First-principles data

DFT-PBEsol predicts that CuPt-ordered In2PAs in R3m (-1% biaxial strain in the (0001) plane) has a mean atomic volume of 26.3 Å3/atom.
DFT-r2SCAN predicts that hexagonal LiCl in P6_3mc, no. 186 (remark: doubtful) has a mean atomic volume of 20.3 Å3/atom. In the lab, LiCl (Fm-3m) shows a volume of 17.00 Å³/atom (diffraction).
optB88-vdW gives Ba2AgSb in Fm-3m (+3% biaxial strain in the (001) plane) a mean atomic volume of 38.7 Å3/atom.
SCAN predicts that MoSiC2 in P-4m2 has a mean atomic volume of 11.7 Å3/atom.
MACE-MPA-0 (machine-learned potential) predicts that 2H-SiC in P63mc (+2% biaxial strain in the (11-20) plane) has a mean atomic volume of 11.0 Å3/atom. Measurements on unstrained SiC (P63mc) find a volume of 10.34 Å³/atom (diffraction).
DFT-PBE gives orthorhombic Ag3Cu2NiPb2 in Amm2, no. 38 a mean atomic volume of 18.8 Å3/atom.
SCAN predicts that cubic LiIrAl2 in Fm-3m, no. 225 has a mean atomic volume of 13.3 Å3/atom. As measured, it has a volume of 13.54 Å³/atom (diffraction).
PBE+D3(BJ) predicts that hexagonal InN in P6_3/mmc, no. 194 has a mean atomic volume of 13.3 Å3/atom. Measurements on InN (P63mc) find a volume of 15.39 Å³/atom (diffraction).
DFT-PBE gives Mg2TiGeS6 in R3 a mean atomic volume of 19.6 Å3/atom.
DFT-PBE gives wurtzite AlP in P63mc a mean atomic volume of 20.9 Å3/atom.
DFT-r2SCAN predicts that rocksalt KBr has a mean atomic volume of 36.0 Å3/atom. As measured, it has a volume of 35.69 Å³/atom (diffraction).
DFT-PBE gives tetragonal MnCoPd3Ni3 in P4mm, no. 99 (-2% axial strain in the [001] direction) a mean atomic volume of 13.0 Å3/atom.
MACE-MPA-0 (machine-learned potential) gives wurtzite GaN in P63mc a mean atomic volume of 11.7 Å3/atom. In the lab, GaN (P63mc) shows a volume of 11.52 Å³/atom (diffraction).
PET-OMat-S (machine-learned potential) gives orthorhombic BaPbHfZrO6 in Pmmm, no. 47 (under biaxial strain of +3% in the (001) plane) a mean atomic volume of 15.3 Å3/atom.
DFT-PBEsol predicts that tetragonal GdCoAgB2 in I-4m2, no. 119 (pressurized to 8 GPa) has a mean atomic volume of 12.0 Å3/atom.
DFT (LDA) predicts that Heusler LiAg2Sn has a mean atomic volume of 17.1 Å3/atom. As measured, it has a volume of 17.90 Å³/atom (293 K, diffraction).
SevenNet-0 (machine-learned potential) predicts that rhombohedral Hf2Zr5N7 in R-3m, no. 166 (under biaxial strain of -2.25% in the (0001) plane) has a mean atomic volume of 11.9 Å3/atom.
GFN1-xTB (tight binding) gives Ga3InN4 in P3m1 a mean atomic volume of 13.9 Å3/atom.
DFT-PBEsol gives trigonal Zn3SeTe2 in P3m1, no. 156 a mean atomic volume of 26.1 Å3/atom.
MACE-MPA-0 (machine-learned potential) gives Fe2CoPt3Ni2 in Pmm2 (+1% biaxial strain in the (001) plane) a mean atomic volume of 13.3 Å3/atom.
DFT-PBEsol gives tetragonal Rb2HgF4 in I4/mmm, no. 139 (pressurized to 1.5 GPa) a mean atomic volume of 19.8 Å3/atom.
LDA+U predicts that orthorhombic Mg2CrMoO8 in Amm2, no. 38 has a mean atomic volume of 12.1 Å3/atom.
DFT-r2SCAN predicts that rhombohedral Co3PdSi4 in R3, no. 146 (+1.5% axial strain in the [0001] direction) has a mean atomic volume of 11.5 Å3/atom.
DFT-PBEsol predicts that orthorhombic PtAuRuAl in Pmmm, no. 47 (pressurized to 9 GPa) has a mean atomic volume of 14.2 Å3/atom.
PET-OMat-S (machine-learned potential) predicts that orthorhombic AgSbS2 in Pmmm, no. 47 (under biaxial strain of +1.6% in the (001) plane) has a mean atomic volume of 25.7 Å3/atom. Measurements on unstrained AgSbS2 (C2/c) find a volume of 23.17 Å³/atom (diffraction).
rev-vdW-DF2 gives rock-salt ScN in Fm-3m a mean atomic volume of 11.3 Å3/atom. As measured, it has a volume of 10.94 Å³/atom (diffraction).
PBE+D3(BJ) gives orthorhombic B2NAs in Cmm2, no. 35 a mean atomic volume of 13.6 Å3/atom.
PBEsol+D3(BJ) predicts that trigonal Al3NP2 in P3m1, no. 156 has a mean atomic volume of 16.7 Å3/atom.
SCAN predicts that wurtzite BP (under biaxial strain of -1% in the (0001) plane) has a mean atomic volume of 11.3 Å3/atom. When unstrained BP (F-43m) is measured, the volume is 11.77 Å³/atom (diffraction).
optB86b-vdW predicts that B2 CoGa in Pm-3m has a mean atomic volume of 11.6 Å3/atom. Experimentally, it has a volume of 11.92 Å³/atom (diffraction).
DFT-PBEsol gives fluorite-type NiSi2 (+2% axial strain in the [111] direction) a mean atomic volume of 13.2 Å3/atom. Measurements on unstrained NiSi2 (Fm-3m) find a volume of 13.17 Å³/atom (diffraction).
rVV10 predicts that NbSSe in R3m has a mean atomic volume of 21.5 Å3/atom.